Computed values

Ru2ZnB2 (space group Cmmm, #65) | HSE06 | calculated band gap: 0.00 eV
KNaMgGeO4 (space group Pca2_1, #29) | r²SCAN+rVV10 | calculated band gap: 4.23 eV
TlGa3O6 (space group Cm) | HSE06 | calculated band gap: 2.67 eV
Rb3TlRe4Se10 (space group R3, #146) | HSE06 | calculated band gap: 1.82 eV
HfPt2 (space group Fm-3m, #225) | HSE06 | calculated band gap: 0.00 eV
Zn3Sn2P4Te (space group I-4m2) | HSE06 | calculated band gap: 1.25 eV
high-temperature hexagonal barium aluminate | r²SCAN+rVV10 | calculated band gap: 4.43 eV; vs experiment: BaAl2O4 (P63): band gap 5.8 eV (approximate)
Sc7ZrO4 (space group P1, #1) | r²SCAN | calculated band gap: 0.00 eV
magnesium ditelluride (MgTe2) (space group Pnnm, #58) | HSE06 | calculated band gap: 1.41 eV
Sr2Te7O16 (space group P1, #1) | HSE06 | calculated band gap: 3.63 eV
ilmenite-type TiSnO3 (space group R-3, #148) | HSE06+D3 | calculated band gap: 1.72 eV; vs experiment: band gap 1.82 eV (powder, diffuse reflectance)
InGa5N6 (space group R3, #146) | HSE06 | calculated band gap: 2.61 eV